Calculated properties

boron antimonide (BSb) (P6₃/mmc)
functional: rev-vdW-DF2
V/N: 23.2 A^3/atom

MgS₄Zn₃ (P3m1)
functional: SevenNet-l3i5 (machine-learned potential)
V/N: 20.9 A^3/atom

BrCdCsI₂ (Pmmm)
functional: MACE-MPA-0 (machine-learned potential)
V/N: 40.7 A^3/atom

InGa5Sc2N8 (P-42m), -1% uniaxial strain along [001]
functional: PET-OMAD-S (machine-learned potential)
V/N: 12.5 A^3/atom

Fe₂Ni₄PdPt (Pmmm), (001) biaxial strain, ε = +1%
functional: PBEsol
V/N: 12.0 A^3/atom

CaCo₄O₈ (R3̄m)
functional: PET-OMat-S (machine-learned potential)
V/N: 11.7 A^3/atom

Ag₅CdSn₂ (Pmm2), +1% [100] uniaxial strain
functional: PBEsol
V/N: 18.8 A^3/atom

N₆W₅Zr (P3̄1m)
functional: r2SCAN
V/N: 10.4 A^3/atom

arsenic tritelluride (As₂Te₃) (C2/m), +1.6% [100] uniaxial strain
functional: r2SCAN+rVV10
V/N: 29.6 A^3/atom
measured: unstrained As2Te3 (C2/m): volume 28.25 Å³/atom (diffraction)

GaN₃ScY (P3m1), (0001) biaxial strain, ε = -2%
functional: PBE
V/N: 11.6 A^3/atom

TiSiO4 (P2/c)
functional: SevenNet-l3i5 (machine-learned potential)
V/N: 10.1 A^3/atom

Ag₂GeH₈Zn (P3m1)
functional: r2SCAN
V/N: 14.3 A^3/atom